Calculated properties

With DFT (r2SCAN), we obtain for Ti3Ru4Cu [Pmmm] an electrical resistivity at 300 K of 25.7 μΩ-cm.
Calculations on trigonal TiNbSnC [P3̄m1] with DFT (r2SCAN) yield an electrical resistivity at 300 K of 21.8 μΩ-cm.
Calculations on CaCuAl [P-62m] with DFT (PBEsol) yield an electrical resistivity at 300 K of 15.3 μΩ-cm.
With DFT (PBEsol), we obtain for rhombohedral CoIrSi₄ [R3̄m] an electrical resistivity at 300 K of 25.0 μΩ-cm.
Calculations on cubic Ca₃Y [Pm3̄m] with DFT (r2SCAN) yield an electrical resistivity at 300 K of 34.1 μΩ-cm.
With DFT (r2SCAN), we obtain for ZrAu5Sb [P4/mmm] an electrical resistivity at 300 K of 34.5 μΩ-cm.
With DFT (PBEsol), we obtain for cubic TiAgNiAl [F4̄3m] an electrical resistivity at 300 K of 48.6 μΩ-cm.
With DFT (PBEsol), we obtain for hexagonal TiReSi [P6̄2m] an electrical resistivity at 300 K of 52.4 μΩ-cm.
Calculations on cubic TiZrMoIr [F4̄3m] (constrained to the TiTaMoIr lattice) with DFT (PBEsol) yield an electrical resistivity at 300 K of 22.7 μΩ-cm.
Calculations on tetragonal HfAu₅Al [P4/mmm] with DFT (PBEsol) yield an electrical resistivity at 300 K of 26.0 μΩ-cm.
When unstrained RuO2 (P42/mnm) is measured, the resistivity is 35.2 μΩ cm (295 K). Calculations on tetragonal ruthenium oxide [P4₂/mnm] (strained +2.25% in shear between [100] and [001]) with DFT (PBEsol) yield an electrical resistivity at 300 K of 39.3 μΩ-cm.
With DFT (PBEsol), we obtain for tetragonal TaRh₂Ga [P4/mmm] an electrical resistivity at 300 K of 11.3 μΩ-cm.